Calculated properties

cotunnite PbCl2 (Pnma), (001) surface, 5.0 Å film; GW (G0W0 from r2SCAN); computed lowest direct band-gap energy E_dir 5.043 eV; vs experiment: PbCl2 (Pnma): band gap 4.86 eV (probably a direct gap, at an unstated temperature, from optical spectra, on microcrystals embedded in NaCl)